First-principles data

DFT-HSE06 run on beta-Ag2HgI4 finished: calculated smallest direct gap = 2.23 eV [experiment: Ag2HgI4 (I-4): band gap 2.45 eV (nanostructure, diffuse reflectance)]
DFT-HSE06 run on tetragonal BaZn2As2 finished: calculated smallest direct gap = 0.76 eV
DFT-PBE run on tetragonal TlInTe2 finished: calculated smallest direct gap = 0.75 eV
DFT-HSE06 run on BiAuS2 (R-3m) finished: calculated smallest direct gap = 1.37 eV
DFT-HSE06 run on Cs3SeS2 (P-62m) finished: calculated smallest direct gap = 2.27 eV
DFT-HSE06 run on KYGeS4 (P2_1, #4) finished: calculated smallest direct gap = 3.55 eV [experiment: band gap 3.15 eV]
DFT-HSE06 run on ordered Hf0.5Zr0.5O (P-6, #174) finished: calculated smallest direct gap = 0.21 eV
DFT-HSE06 run on YbClF (P4/nmm, #129) finished: calculated smallest direct gap = 3.24 eV